First-principles data

We ran DFT (PBEsol) on SiO2 (P6422) (-0.8% biaxial strain in the (0001) plane) (remark: without LO-TO splitting) and found that its highest-frequency Γ mode without LO–TO splitting is 1188 cm⁻¹. When unstrained SiO2 (rutile (stishovite), P42/mnm) is measured, the highest zone-centre phonon is 967 cm⁻¹ (Raman scattering).

When Pb2ZrTiO6 (P4mm, No. 99) is calculated with DFT (PBEsol) (remark: without LO-TO splitting), the highest-frequency Γ mode without LO–TO splitting is 763 cm⁻¹.

When In2GaAs3 (I-4m2, No. 119) (+2.4% biaxial strain parallel to (001), zero out-of-plane strain) is calculated with PET-OMat-S (machine-learned potential) (remark: without LO-TO splitting), the highest-frequency Γ mode without LO–TO splitting is 216 cm⁻¹.

When InGa3N4 (Pm, No. 6) is calculated with r2SCAN+D3(BJ)-ATM (remark: without LO-TO splitting), the highest-frequency Γ mode without LO–TO splitting is 710 cm⁻¹.

When K2Na3Br5 (I4/mmm, No. 139) is calculated with r2SCAN meta-GGA (remark: without LO-TO splitting), the highest-frequency Γ mode without LO–TO splitting is 197 cm⁻¹.

We ran DFT (PBEsol) on Ta2Rh (I4/mcm, No. 140) (remark: without LO-TO splitting) and found that its highest-frequency Γ mode without LO–TO splitting is 335 cm⁻¹.

When B2 MgTl (Pm-3m) (+0.75% biaxial strain in the (001) plane) is calculated with PET-MAD-S 1.6 (machine-learned potential) (remark: without LO-TO splitting), the highest-frequency Γ mode without LO–TO splitting is 147 cm⁻¹.

We ran revPBE on Au2Pb (Fd-3m) (+2% biaxial strain in the (001) plane) (remark: without LO-TO splitting) and found that its highest-frequency Γ mode without LO–TO splitting is 157 cm⁻¹.

We ran r2SCAN meta-GGA on rock-salt TaC (remark: without LO-TO splitting) and found that its highest-frequency Γ mode without LO–TO splitting is 542 cm⁻¹.

We ran PET-OMat-S (machine-learned potential) on PtCoSi4 (R-3m, No. 166) (remark: without LO-TO splitting) and found that its highest-frequency Γ mode without LO–TO splitting is 377 cm⁻¹.

We ran r2SCAN meta-GGA on a sheet of ScTeCl (remark: without LO-TO splitting) and found that its highest-frequency Γ mode without LO–TO splitting is 451 cm⁻¹.

When Sc2GaAlO6 (R3, No. 146) is calculated with r2SCAN meta-GGA (remark: without LO-TO splitting), the highest-frequency Γ mode without LO–TO splitting is 688 cm⁻¹.

When MoCu (P4/nmm, No. 129) is calculated with PET-OMat-S (machine-learned potential) (remark: without LO-TO splitting), the highest-frequency Γ mode without LO–TO splitting is 284 cm⁻¹.

We ran DFT (PBE) on LaAlH6 (R-3m, No. 166) (under biaxial strain of +1% in the (0001) plane) (remark: without LO-TO splitting) and found that its highest-frequency Γ mode without LO–TO splitting is 1593 cm⁻¹.

We ran DFT (PBE) on AuCu2 (Fd-3m, No. 227) (remark: without LO-TO splitting) and found that its highest-frequency Γ mode without LO–TO splitting is 336 cm⁻¹.

When K2HF (P4/mmm, No. 123) is calculated with DFT (PBEsol) (remark: without LO-TO splitting), the highest-frequency Γ mode without LO–TO splitting is 652 cm⁻¹.

We ran DFT (PBEsol) on cubic GaN (under biaxial strain of +2% in the (001) plane) (remark: without LO-TO splitting) and found that its highest-frequency Γ mode without LO–TO splitting is 526 cm⁻¹. As measured, unstrained GaN (F-43m) has a highest zone-centre phonon of 552 cm⁻¹.

We ran Tersoff (force field) on GeSi2 (P3m1) (remark: without LO-TO splitting) and found that its highest-frequency Γ mode without LO–TO splitting is 513 cm⁻¹.

We ran MEAM (force field) on MnFe3 (Pm-3m) (+1% biaxial strain in the (001) plane) (remark: without LO-TO splitting) and found that its highest-frequency Γ mode without LO–TO splitting is 218 cm⁻¹.

When diamond (C) (under biaxial strain of +3% in the (110) plane) is calculated with GFN1-xTB (tight binding) (remark: without LO-TO splitting), the highest-frequency Γ mode without LO–TO splitting is 1291 cm⁻¹. In the lab, unstrained C (diamond, Fd-3m) shows a highest zone-centre phonon of 1332 cm⁻¹ (single crystal, Raman).

We ran DFT-LDA on CuPt-ordered InGaP2 (under biaxial strain of -1% in the (0001) plane) (remark: without LO-TO splitting) and found that its highest-frequency Γ mode without LO–TO splitting is 366 cm⁻¹. Measurements on unstrained InGaP2 (alloy, F-43m) find a highest zone-centre phonon of 372 cm⁻¹ (infrared transmission).

We ran DFT (PBE) on D019 MgCd3 (remark: without LO-TO splitting) and found that its highest-frequency Γ mode without LO–TO splitting is 181 cm⁻¹.

When Y2InGaSe6 (P-6m2, No. 187) is calculated with DFT-LDA (remark: without LO-TO splitting), the highest-frequency Γ mode without LO–TO splitting is 257 cm⁻¹.

When GaAlN2 (P3m1, No. 156) (+2% biaxial strain parallel to (11-20), zero out-of-plane strain) is calculated with SevenNet-0 (machine-learned potential) (remark: without LO-TO splitting), the highest-frequency Γ mode without LO–TO splitting is 637 cm⁻¹.

We ran EAM (force field) on AgAl (P-6m2) (+2.4% biaxial strain in the (0001) plane) (remark: doubtful: it relaxed to a cell whose proportions differ from the given one's by over 8%; without LO-TO splitting) and found that its highest-frequency Γ mode without LO–TO splitting is 242 cm⁻¹.

We ran r2SCAN+rVV10 on CdI2-type PtSe2 (remark: doubtful: it relaxed to a cell whose proportions differ from the given one's by over 8%; without LO-TO splitting) and found that its highest-frequency Γ mode without LO–TO splitting is 227 cm⁻¹.

We ran DFT-LDA on NaTaSe3 (R3c) (remark: without LO-TO splitting) and found that its highest-frequency Γ mode without LO–TO splitting is 287 cm⁻¹.

When MnFe2CoNi8 (Pmm2, No. 25) is calculated with PET-OMat-S (machine-learned potential) (remark: without LO-TO splitting), the highest-frequency Γ mode without LO–TO splitting is 282 cm⁻¹.

We ran DFT (PBEsol) on Pb3ZrHf2O9 (Pmm2, No. 25) (fixed Pb3ZrTi2O9 cell) (remark: without LO-TO splitting) and found that its highest-frequency Γ mode without LO–TO splitting is 826 cm⁻¹.

When sphalerite-type CdSe (at p = 6 GPa) is calculated with Stillinger-Weber (force field) (remark: without LO-TO splitting), the highest-frequency Γ mode without LO–TO splitting is 283 cm⁻¹. Experiment gives CdSe (zincblende, F-43m) at ambient pressure a zone-centre TO phonon of 169 cm⁻¹ (300 K).

When CaPdBr6 (R-3, No. 148) is calculated with PET-MAD-S 1.6 (machine-learned potential) (remark: without LO-TO splitting), the highest-frequency Γ mode without LO–TO splitting is 242 cm⁻¹.

When CaB6 (Pm-3m, No. 221) is calculated with DFT-LDA (remark: without LO-TO splitting), the highest-frequency Γ mode without LO–TO splitting is 1315 cm⁻¹. Measurements on it find a highest zone-centre phonon of 1291 cm⁻¹ (13 K, Raman scattering).